Calculated properties

At the r²SCAN level, Ag₂MnSiS₄ (I4̄2m) shows a volume per atom of 21.4 Å³ per atom.

At the r²SCAN level, Mg₃Rh₂ (P4/mbm) shows a volume per atom of 16.7 Å³ per atom.

At the r²SCAN level, RuAsP (Pmn2₁) shows a volume per atom of 15.7 Å³ per atom.

According to r²SCAN, Sc₂Co₃Si (R3̄m) has a volume per atom of 13.7 Å³ per atom. Experimentally, Sc2Co3Si (P63/mmc) has a volume of 13.96 Å³/atom (diffraction).